{"formula": "NaCaSiO3(OH)", "sg": "P21, monoclinic", "xc": "r2SCANh", "atomic volume [A^3/atom]": 11.5, "measured": "volume 11.62 Å³/atom (diffraction)"}
{"formula": "Cd2ZnTe2S", "sg": "Cmc21, orthorhombic", "xc": "AMSET without the carriers' screening of phonons (r2SCAN's bands fitted to HSE06's, with spin-orbit coupling)", "fraction of electron scattering due to polar phonons in the pure crystal at 600 K [%]": 96, "ratio of the maximum n-type power factor along the best axis to the worst-axis power factor at the same carrier concentration (AMSET, 600 K)": 1.3, "AMSET power factor at 600 K and optimal electron doping along the most favourable axis [μW/(cm K²)]": 5.5, "electrical conductivity σ calculated with AMSET for 10¹⁹ cm⁻³ electron doping at 600 K [S/cm]": 197, "μ_n from AMSET at 600 K and 10¹⁹ electrons/cm³ [cm² V⁻¹ s⁻¹]": 123}
{"formula": "Mg2CdSe3", "sg": "Cmc21, orthorhombic", "xc": "r2SCAN+rVV10", "compression modulus [GPa]": 52}
{"formula": "YCuSb2", "sg": "P4/nmm", "case": "(111) surface", "xc": "DFT (PBEsol)", "vacuum work function [eV]": 4.14}
{"formula": "Mg2Ta2O7", "sg": "C2/m", "xc": "r2SCAN, of the electrons alone, at long wavelengths", "birefringence Δn": 0.108, "refractive index": 1.821}
{"formula": "CaAg2Te2", "sg": "P-3m1", "case": "(10-11) surface", "xc": "r2SCAN meta-GGA", "E_surf [J/m2]": 0.23}
{"formula": "TiGaAl2", "sg": "P4/mmm", "case": "spin-orbit: if heavy", "xc": "phonons alone in r2SCAN, at 300 K", "resistivity due to electron-phonon scattering at 300 K [uOhm cm]": 14.04, "electron MFP at 300 K [nm]": 7.2}
{"formula": "Na2Au", "sg": "I4/mcm, tetragonal", "xc": "r2SCAN meta-GGA", "modulus of rigidity [GPa]": 12, "E-modulus [GPa]": 32}